## Cu2ZnSnS3Se [P1]
evGW@r2SCAN results
calculated bandgap energy: 0.6 eV

## Al6P2As3Sb [P-4m2, No. 115]
HSE06 results
calculated bandgap energy: 1.6 eV

## zirconium platinum silicide ZrPt6Si4 [P-6m2, No. 187]
HSE06 results
calculated bandgap energy: 0.0 eV

## Sc-Zr-Ni compound ScZrNi2 [P4/mmm, No. 123], on the lattice of ScZrRu2
HISS+SOC results
calculated bandgap energy: 0.0 eV

## Pb3STe2 [P-3m1]
BEEF-vdW results
calculated bandgap energy: 0.8 eV

## beryllium cadmium oxide BeCd2O3 [Imm2, No. 44]
r2SCAN results
calculated bandgap energy: 0.9 eV

## ScAlN2 [P4/nmm]
RS-DDH results
calculated bandgap energy: 1.3 eV

## cesium hexabromotellurate(IV) [I4/mmm, No. 139]
GW (G₀W₀@r2SCAN) results
calculated bandgap energy: 3.7 eV
measured: Cs2TeBr6 (Fm-3m): optical gap = 2.2 eV (optical)

## PbCd2SSe2 [P-3m1]
LAK results
calculated bandgap energy: 0.8 eV

## CdHgSTe [R3m], -3.6% biaxial strain in the (10-10) plane, other dimensions held
r2SCAN results
calculated bandgap energy: 0.0 eV

## Hf3S4Se2 [P3m1, No. 156]
r2SCAN+D3(BJ) results
calculated bandgap energy: 1.0 eV

## CdZn2MgTeSSe2 [Pm, No. 6]
PBEsol results
calculated bandgap energy: 0.8 eV

## TiIr2Zn [P4/mmm]
HSE12 results
calculated bandgap energy: 0.0 eV

## Al2InAs2P [Pm, No. 6]
r2SCAN0 results
calculated bandgap energy: 3.1 eV

## tungsten ruthenium nitride W3RuN4 [P3m1, No. 156]
AM05 results
calculated bandgap energy: 0.0 eV

## Sc2InGaO6 [P-3m1], -2% uniaxial strain along [0001]
WC results
calculated bandgap energy: 2.1 eV

## AgCNS [Pnnm, No. 58], +0.75% biaxial strain in the (001) plane
EV93 results
calculated bandgap energy: 2.7 eV
measured: AgCNS (C2/c): band gap = 3.4 eV (powder, nanostructure, diffuse reflectance)

## ZnMg4S2SeTe2 [Cm, No. 8]
PBEsol results
calculated bandgap energy: 1.5 eV

## indium sesquiselenide [Cm, No. 8]
HSE06+D3(BJ) results
calculated bandgap energy: 1.0 eV
measured: In2Se3 (alpha, layered rhombohedral (3R), R3m): band gap = 1.4 eV (photoluminescence)

## Ba-Au-In compound BaAu3In [I4mm, No. 107]
HSE06 results
calculated bandgap energy: 0.0 eV

## cesium plutonium bromide Cs2PuBr6 [P-3m1, No. 164]
PBEsol results
calculated bandgap energy: 0.2 eV

## CsCl-type AlIr, -1.5% uniaxial strain along [001]
HSE06 results
calculated bandgap energy: 0.0 eV

## stannite AZTS
HSE06 results
calculated bandgap energy: 1.4 eV

## scandium indium aluminum nitride Sc2InAlN4 [R-3m, No. 166]
HSE06 results
calculated bandgap energy: 2.6 eV